DFT-PBEsol gives a Mo substitutional on Nb (Mo_Nb) in trigonal Mg3Nb6O11 [P-3m1] (1 of 12 replaced) (remark: doubtful) a substitutional energy of 1.34 eV. optB88-vdW gives a (110)-oriented tetragonal Zr4Ru surface [I4/m] (film thickness 11.0 Å) a vacuum work function of 3.85 eV. DFT (r2SCAN) gives the (0001) surface of D019 Co3Pt [P63/mmc] (6.1 Å film) a highest spin moment of any atom of 2.080 Bohr magnetons. hybrid DFT (HSE06) predicts that Au2Cu [I4/mmm] has an electronic density of states near the Fermi level (within about 0.2 eV) of 0.253 states/eV per atom and a mean magnitude of the group velocity on the Fermi surface of 12.55 10⁵ m/s. SevenNet-l3i5 (machine-learned potential) gives tetragonal U2SbN2 [I4/mmm] an atomic volume of 18.5 Å³ per atom. As measured, U2SbN2 (I4/mmm) has a volume of 18.67 Å³/atom (diffraction). SevenNet-l3i5 (machine-learned potential) predicts that VAu3 [P4/nmm] (remark: doubtful: it relaxed to a cell whose proportions differ from the given one's by over 8%) has a lowest zone-centre optic mode frequency (negative when imaginary) of 32.39 cm⁻¹. DFT (r2SCAN) gives a (11-20)-oriented rhombohedral Sc2N surface [R-3m] (film thickness 6.4 Å) a mean NN distance of 2.080 Å, a distance between the top and bottom atomic planes of the slab of 4.865 Å and a shortest nearest-neighbor distance of 2.004 Å. PET-OMat-S (machine-learned potential) gives rhombohedral In4AlN3P2 [R3m] an elastic tensor component C44 of 33.54 GPa, a Poisson's ratio (Voigt–Reuss–Hill average) of 0.338, a hardness (Vickers, empirical estimate) of 4.810 GPa, a longitudinal wave speed c_L in a polycrystal of 4.961 km s⁻¹, a S-wave velocity of the polycrystalline material of 2.455 km s⁻¹ and an elastic Debye temperature θ_D of 310.0 K.